DFT results

Formula & Functional & Average volume per atom [Å^3/atom] & measured \\
\hline
KDP-type NH6AsO4 & rev-vdW-DF2 & 9 & volume = 9.53 Å³/atom (diffraction) \\
demicheleite-(I) (BiSI) & optB88-vdW & 32 & volume = 29.62 Å³/atom (diffraction) \\
rocksalt EuS & vdW-DF3-opt2 & 24 & volume = 26.58 Å³/atom (diffraction) \\
D023 HfAl3 & RPBE & 18 & - \\